Simulation summary

According to RPBE, titanium cadmium nitride (Ti₂CdN₂) [P4mm] has a theoretical band gap Eg of 0.0 eV.

According to r2SCAN+rVV10, La2TiRuO6 [P4/mmm] has a theoretical band gap Eg of 0.0 eV.

According to PBE+D3(BJ), MoS₂Se₂W [P3m1] has a theoretical band gap Eg of 0.2 eV. Experiment gives MoS2Se2W (alloy, P63/mmc) an optical gap of 1.74 eV (nanostructure, UV-Vis absorbance).

At the GW (G0W0 from PBE) level, 4H-S₂Sn ((0001) biaxial strain, ε = -1.6%) shows a theoretical band gap Eg of 2.0 eV. Experimentally, unstrained S2Sn (4-layer polytype, P63mc) has a band gap of 2.22 eV (optical absorption).

At the PBE level, ordered W₀.₇₅Mo₀.₂₅O₃ [P4] shows a theoretical band gap Eg of 0.5 eV.

According to PBE, a 2D sheet of zinc tin oxide (ZnSnO₂) has a theoretical band gap Eg of 2.4 eV.

At the MS2 level, Ga4P3As [Amm2] (on the lattice of Ga4P3Sb) shows a theoretical band gap Eg of 1.1 eV. Experiment gives GaP0.75As0.25 (alloy, F-43m) a band gap of 2.12 eV (300 K, indirect, single-crystal epitaxial film, optical measurement).

At the PBE level, scandium bismuth antimonide (Sc₆BiSb) [P6̄m2] shows a theoretical band gap Eg of 0.0 eV.